Simulation summary

Q: What does DFT-PBE give for LaNi2B2C2 in I4/mmm?
A: The cell volume per atom is 11.9 Å^3/atom.

Q: What does DFT-r2SCAN give for WBe$_{2}$B$_{2}$ in P$\bar{3}$m1, No. 164?
A: The density is 8.17 g/cm^3, the energy relative to competing phases is 113 meV atom⁻¹, the cohesive energy (E$_{coh}$) is 5.72 eV per atom and the N(E$_{F}$) is 0.07 per eV per atom.

Q: What does DFT-PBEsol give for CaRh$_{2}$P$_{2}$ in I4/mmm, No. 139?
A: The logarithmic average phonon frequency ω$_{log}$ is 24.7 meV, the defect-free London length λ$_{L}$ is 80 nm, the ξ$_{0}$ (clean limit) is 161 nm, the relative spread of the superconducting gap Δ$_{k}$ across the Fermi surface is 54 %, the electron–phonon coupling constant times mean square phonon energy is 465 meV² and the thermodynamic critical magnetic field at 0 K is 20 mT.

Q: What does DFT-r2SCAN give for K$_{2}$Hg$_{3}$Sb in P$\bar{6}$m2, No. 187?
A: The density is 6.76 g/cm^3, the energy relative to competing phases is 57 meV atom⁻¹, the cohesive energy (E$_{coh}$) is 1.27 eV per atom and the N(E$_{F}$) is 0.35 per eV per atom.

Task: estimate the r²SCAN+rVV10 result for half-Heusler ZrIrAs in F$\bar{4}$3m, No. 216.
Answer: cell volume per atom 19.0 Å^3/atom

Task: estimate the DFT-HSE06 result for antifluorite K$_{2}$O.
Answer: calculated E$_{gap}$ 3.09 eV

Task: estimate the AMSET (r²SCAN's bands fitted to HSE06's, with spin-orbit coupling) result for Be$_{2}$GeO$_{4}$ in I$\bar{4}$2d, No. 122 (temperature: 300, bands: hse06, carriers: electrons, doping: 19).
Answer: μ$_{e}$ (AMSET, 300 K) 148 cm² V⁻¹ s⁻¹, AMSET electron mobility along the second-best axis at 300 K 143 cm² V⁻¹ s⁻¹, fraction of electron scattering due to polar phonons in the pure crystal at 300 K 96 %, inverse electron lifetime due to polar phonons in the impurity-free crystal at 300 K 24.6 per ps, electron mobility at n = 10¹⁹ cm⁻³ and 300 K (AMSET) 78 cm² V⁻¹ s⁻¹ and n-type electrical conductivity from AMSET at a carrier density of 10¹⁹ cm⁻³ and T = 300 K 124 S/cm

Q: What does DFT-PBEsol give for YAuZn in Pnma (wavelength: 633, thickness: 10)?
A: The lowest plasma energy E$_{p}$ over electric-field directions is 3.22 eV, the median-to-maximum ratio of the plasma frequencies along the three principal axes is 0.93, the optical reflectivity at a wavelength of 633 nm is 63 %, the Q$_{LSP}$ (−ε′/ε″) at 633 nm is 0.70, the CIELAB lightness is 78 and the a* (redness/greenness) is 6.

Q: What does DFT-r2SCAN give for ZrNbAs in Pnma, No. 62?
A: The cell volume per atom is 18.3 Å^3/atom.

Task: estimate the DFT-PBEsol result for BaHg$_{4}$In$_{2}$Ge$_{2}$ in P4/mmm, No. 123 (wavelength: 532, thickness: 10).
Answer: lowest plasma energy E$_{p}$ over electric-field directions 4.84 eV, optical reflectivity at a wavelength of 532 nm 72 %, Q$_{LSP}$ (−ε′/ε″) at 532 nm 0.90, CIELAB lightness 88, a* (redness/greenness) 0.00 and CIELAB yellow-blue coordinate b* 3

Task: estimate the DFT-r2SCAN result for LiMnAs in R-3m.
Answer: effective mass of electrons 0.82 m₀

Task: estimate the r²SCAN+rVV10 result for La$_{2}$NiIrSi$_{6}$ in P4mm, No. 99.
Answer: cell volume per atom 17.4 Å^3/atom

Q: What does DFT-r2SCAN give for B2 CaPd?
A: The net spin moment is 0.00 Bohr magnetons per atom.

Task: estimate the DFT-r2SCAN result for RbCl3 in P63/mmc.
Answer: electronic part of the relative permittivity (ε$_{el}$) 4.23

Task: estimate the AMSET in r²SCAN with spin-orbit coupling result for K$_{3}$Au$_{3}$P$_{2}$ in R$\bar{3}$m, No. 166 (temperature: 600, carriers: holes, doping: 19).
Answer: AMSET thermopower at 600 K for 10¹⁹ cm⁻³ hole doping 383 uV/K

Q: What does DFT-r2SCAN give for RbTlBi$_{2}$S$_{4}$ in C2, No. 5?
A: The electron DOS mass is 0.53 m₀, the lightest principal electron mass is 0.32 m₀, the electron effective mass in the heaviest direction is 1.45 m₀, the vertical energy gap from the conduction band edge to the next band up is 0.27 eV, the hole density-of-states effective mass is 0.68 m₀ and the hole effective mass in the lightest direction is 0.41 m₀.

Q: What does DFT (LDA) give for antifluorite Li$_{2}$S in Fm$\bar{3}$m, No. 225?
A: The inverse absorption coefficient α⁻¹ at 30.4 nm from time-dependent density functional theory is 664.4 nm, the inverse absorption coefficient α⁻¹ at 58.4 nm from time-dependent density functional theory is 29.5 nm, the R(30.4 nm) from TDDFT is 0.08 %, the R(58.4 nm) from TDDFT is 5.1 % and the α⁻¹(30.4 nm)/α⁻¹(58.4 nm) is 22.5.

Q: What does r²SCAN+rVV10 give for Pb2Sb2Te5 in P-3m1?
A: The net spin moment is 0.00 Bohr magnetons per atom.

Q: What does r²SCAN+rVV10 give for Y$_{2}$ThSbO$_{4}$ in P4/mmm, No. 123?
A: The density is 6.99 g/cm^3, the energy relative to competing phases is 21 meV atom⁻¹, the cohesive energy (E$_{coh}$) is 7.11 eV per atom and the N(E$_{F}$) is 0.08 per eV per atom.

Q: What does DFT-HSE06 give for InAlTeO$_{6}$ in P312, No. 149?
A: The calculated E$_{gap}$ is 3.85 eV.

Q: What does r²SCAN, of the electrons alone, at long wavelengths give for TaO$_{2}$(ClO$_{2}$) in Pc, No. 7?
A: The birefringence Δn is 0.062 and the optical refractive index is 2.037.

Q: What does DFT-r2SCAN give for RbSm2CuS4 in Cmcm?
A: The cell volume per atom is 24.6 Å^3/atom.
When RbSm2CuS4 (Cmcm) is measured, the volume is 24.17 Å³/atom (diffraction).

Q: What does DFT-r2SCAN give for Na$_{2}$(BF$_{4}$)(BH$_{4}$) in P1, No. 1 (gap: G0W0, wavelength: 157, thickness: 500)?
A: The calculated Kane parameter E$_{p}$ for the transition across the lowest direct bandgap is 1.72 eV.

Q: What does DFT-r2SCAN give for TlCuSb$_{2}$Te$_{4}$ in R3m, No. 160?
A: The cell volume per atom is 31.4 Å^3/atom.

Q: What does DFT-PBEsol give for NbO$_{2}$(ClO$_{2}$) in P2$_{1}$, No. 4?
A: The static dielectric constant κ is 41.2.

Task: estimate the DFT-HSE06 result for BaNb$_{2}$WSe$_{6}$ in P$\bar{6}$2m, No. 189.
Answer: calculated E$_{gap}$ 1.55 eV

Q: What does DFT-r2SCAN give for Ca3Y5P4 in R-3m?
A: The calculated E$_{gap}$ is 0.00 eV.

Q: What does DFT-r2SCAN give for NaSbSe2 in C2/c?
A: The static dielectric constant κ is 29.8.

Task: estimate the DFT-r2SCAN result for Li2PdF in R-3m.
Answer: room-temperature resistivity 4.8 uOhm cm

Task: estimate the DFT-r2SCAN result for NaPd$_{2}$ in P6$_{3}$/mmc, No. 194.
Answer: density 7.33 g/cm^3, energy relative to competing phases 33 meV atom⁻¹, cohesive energy (E$_{coh}$) 3.23 eV per atom and N(E$_{F}$) 0.76 per eV per atom

Q: What does rev-vdW-DF2 give for (NO$_{2}$)H$_{2}$F$_{2}$(HF$_{2}$) in C2/m, No. 12?
A: The E$_{form}$ is -1.16 eV per atom.

Q: What does AMSET in r²SCAN with spin-orbit coupling give for NaBiTe$_{2}$ in R$\bar{3}$m, No. 166 (temperature: 600, carriers: holes, doping: 19)?
A: The AMSET thermopower at 600 K for 10¹⁹ cm⁻³ hole doping is 571 uV/K.